{"formula": "RhSn2", "sg": "Cmce", "case": "+1% uniaxial strain along [100]", "experiment": "unstrained RhSn2 (I4/mcm): volume 19.37 Å³/atom (diffraction)", "xc": "HSE06", "average volume per atom [Å3/atom]": 20.3}
{"formula": "MoMnNi2", "sg": "I4/mmm, #139", "xc": "PBEsol", "frequency of the lowest Γ-point optical mode (negative values denote imaginary frequencies) [cm^-1]": 189.9}
{"formula": "GaIn3AlN5", "sg": "R3m, #160", "case": "ε_[11-20] = -2.25%, uniaxial", "xc": "r²SCAN+D4", "energy relative to the unstrained structure [meV/atom]": 4.260, "applied uniaxial stress (σ > 0 for tension) [GPa]": -4.534}
{"formula": "Pd2NiGa", "sg": "P4/mmm, #123", "xc": "PET-OMat-S (machine-learned potential)", "frequency of the lowest Γ-point optical mode (negative values denote imaginary frequencies) [cm^-1]": 101.4}
{"formula": "Fe3Pb", "sg": "P4mm, #99", "xc": "MACE-MPA-0 (machine-learned potential)", "remark": "not the ground state; doubtful", "average volume per atom [Å3/atom]": 14.8}
{"formula": "CsLaO2", "sg": "R-3m, #166", "xc": "MACE-MPA-0 (machine-learned potential)", "heat of formation [eV atom⁻¹]": -2.71}
{"formula": "brownmillerite Sr2In2O5", "sg": "Ima2", "case": "-1.6% biaxial strain in the (100) plane", "xc": "PBEsol", "remark": "doubtful", "hole effective mass (harmonic mean over directions) [m_0]": 0.717}
{"formula": "Sn2H2Cl4", "sg": "P21/c, #14", "case": "at p = 1 GPa", "xc": "TM", "remark": "doubtful", "me* [m_0]": 1.35}
{"formula": "MnTe2", "sg": "R-3m", "xc": "SCAN+rVV10", "magnetic moment [Bohr magnetons per atom]": 1.04}
{"formula": "Sc2TeSe", "sg": "P4/mmm, #123", "xc": "r²SCAN", "heat of formation [eV atom⁻¹]": -1.48}
{"formula": "Ti5Co4Ag", "sg": "P4/mmm", "case": "+1.5% uniaxial strain along [110]", "xc": "EAM (force field)", "remark": "doubtful: it relaxed to a cell whose proportions differ from the given one's by over 8%", "average volume per atom [Å3/atom]": 15.0}
{"formula": "stannite-type CZGeS", "case": "under +3% shear between [001] and [100]", "experiment": "unstrained Cu2ZnGeS4 (I-4): refractive index 2.65 (at 886 nm, variable-angle spectroscopic ellipsometry)", "xc": "HSE06", "lowest photon energy hν with α ≥ 10 μm⁻¹ [eV]": 2.526, "reflectance (589 nm) [%]": 24.77, "n at 589 nm": 2.969, "optical constant k at λ = 589 nm": 0.184, "n at 193 nm": 2.602, "optical constant k at λ = 193 nm": 1.439}
{"formula": "Ir2Pd2SbAs", "sg": "P4mm, #99", "xc": "SevenNet-l3i5 (machine-learned potential)", "heat of formation [eV atom⁻¹]": -0.26}
{"formula": "BaVAs2O8", "sg": "C2/m, #12", "xc": "MVS", "maximum local spin moment [μB]": 1.017}
{"formula": "AlB2-type chromium diboride", "case": "ε_[0001] = +0.5%, uniaxial", "xc": "PBEsol", "magnetic moment [Bohr magnetons per atom]": 0.00}
{"formula": "C20H16Br2", "sg": "P-1, #2", "case": "biaxially strained by +1.6% in the (001) plane", "experiment": "unstrained C20H16Br2 (P-1): volume 10.60 Å³/atom (133 K, diffraction)", "xc": "rVV10", "average volume per atom [Å3/atom]": 10.4}
{"formula": "ZrPtO4", "sg": "I41md, #109", "xc": "HSE06", "density [g/cm3]": 8.205, "average nearest-neighbor distance [Å]": 2.004, "lattice constant a [Å]": 6.678, "lattice constant c [Å]": 6.359, "mean distance d_avg of the 6 nearest atoms from the Zr site [Å]": 2.077}
{"formula": "Mn6BGe2", "sg": "P-62m, #189", "case": "ε_[11-20] = +1%, uniaxial", "xc": "r²SCAN", "mean ε_trans [%]": -0.257}
{"formula": "Ag3NbSe2Te2", "sg": "Fmm2, #42", "case": "in the unit cell of K3NbSe2Te2", "xc": "r²SCAN", "remark": "doubtful", "me* [m_0]": 0.98}
{"formula": "cobalt monoboride (CoB)", "sg": "I41/amd, #141", "case": "biaxially strained by -1% in the (001) plane", "experiment": "unstrained CoB (Pnma): band gap 0 eV (a metal, no gap)", "xc": "HSE06", "computed band gap Eg [eV]": 0.00}
{"formula": "C7H10O5", "sg": "P1, #1", "xc": "r²SCAN+D3(BJ)", "cell length b [Å]": 5.350, "density [g/cm3]": 1.566, "average nearest-neighbor distance [Å]": 1.116, "min. C–1NN distance [Å]": 1.089, "longest center-to-vertex distance in the C coordination polyhedron [Å]": 1.503}
{"formula": "Ca2La3YO8", "sg": "Amm2, #38", "xc": "PBEsol", "lowest photon energy hν with α ≥ 10 μm⁻¹ [eV]": 4.223, "reflectance (589 nm) [%]": 15.76, "n at 589 nm": 2.316, "optical constant k at λ = 589 nm": 0.000, "n at 193 nm": 2.376, "optical constant k at λ = 193 nm": 1.367}
{"formula": "Ni2GeSi", "sg": "P21, #4", "xc": "PBEsol", "average volume per atom [Å3/atom]": 11.9}
{"formula": "B-tantalum(V) oxide", "case": "biaxially strained by +2% in the (100) plane", "xc": "HSE06", "longest center-to-vertex distance in the O coordination polyhedron [Å]": 2.207, "perpendicular strain ε⊥ along the (100) normal [%]": -0.989}